{"formula": "In7Te10", "sg": "R32", "case": "at 6 GPa", "xc": "GW (G0W0 from r2SCAN)", "calculated bandgap [eV]": 1.53}
{"formula": "rhombohedral In₂O₃", "case": "applied [11̄00]–[112̄0] shear of +2.25%", "lab value": "unstrained In2O3 (corundum (α), R-3c): optical gap = 3.7 eV", "xc": "DD-RSH-CAM", "calculated bandgap [eV]": 3.56}
{"formula": "PtCo₄Ni₃", "sg": "Pmm2", "xc": "HSE06", "calculated bandgap [eV]": 0.00}
{"formula": "Hf₅Zn₂Al", "sg": "I4/mmm", "xc": "HSE06", "calculated bandgap [eV]": 0.00}
{"formula": "RuPd₃Co₂Si₃", "sg": "Amm2", "xc": "PBEsol", "calculated bandgap [eV]": 0.00}
{"formula": "La₈Sb₃As₂S₃", "sg": "C2/m", "case": "+1% [001] uniaxial strain, lateral dimensions fixed", "xc": "r2SCAN", "calculated bandgap [eV]": 0.00}
{"formula": "Fe5Al3", "sg": "Cmmm", "xc": "HSE06", "calculated bandgap [eV]": 0.00}
{"formula": "BaSr₂FeO₅", "sg": "Immm", "case": "AFM, alternating (110) planes", "xc": "r2SCAN", "calculated bandgap [eV]": 0.29}
{"formula": "CsRbMnCl₄Br₂", "sg": "I4̄m2", "case": "fixed CsKMnCl₄Br₂ cell", "xc": "PBEsol+DMFT", "calculated bandgap [eV]": 1.53}
{"formula": "Na₂ScRuO₆", "sg": "Fm3̄m", "xc": "r2SCAN", "calculated bandgap [eV]": 0.00}
{"formula": "KLuO₂", "sg": "P6₃/mmc", "case": "under 5 GPa", "xc": "WC", "calculated bandgap [eV]": 3.81}
{"formula": "Ba₂DySbO₆", "sg": "Fm3̄m", "lab value": "band gap = 4.52 eV (UV-Vis reflectance)", "xc": "LDA", "calculated bandgap [eV]": 0.00}
{"formula": "C₁₂H₁₄Cl₄N₄O₂Pt", "sg": "P1̄", "case": "under 3 GPa", "xc": "MN15", "calculated bandgap [eV]": 4.68}
{"formula": "WSe3O12", "sg": "C2", "xc": "HSE06", "calculated bandgap [eV]": 1.64}
{"formula": "BaIrRhO6", "sg": "P-31m", "xc": "PBEsol", "calculated bandgap [eV]": 0.00}
{"formula": "In₂Ga₂STe₅", "sg": "Cm", "case": "biaxial ε∥ = +3%, (100) plane", "xc": "HSE06", "calculated bandgap [eV]": 0.70}